DFT results

We ran DFT (PBEsol) on Hf₃SnO₈ (P1, #1) and found that its mean linear thermal expansion at 300 K in the full quasi-harmonic approximation by PBEsol is 5.3 10⁻⁶/K, its share of the positive part of the expansion at 300 K that modes with a negative Grüneisen parameter cancel, by PBEsol is 1 %, its lowest thermal expansion in any direction at 300 K by PBEsol is 0.1 10⁻⁶/K and its highest thermal expansion in any direction at 300 K by PBEsol is 12.6 10⁻⁶/K. When Hf3SnO8 (alloy, Pbcn) is measured, the linear thermal expansion coefficient is 4 10⁻⁶/K (303 to 1073 K, approximate mean over 30 to 800 degC).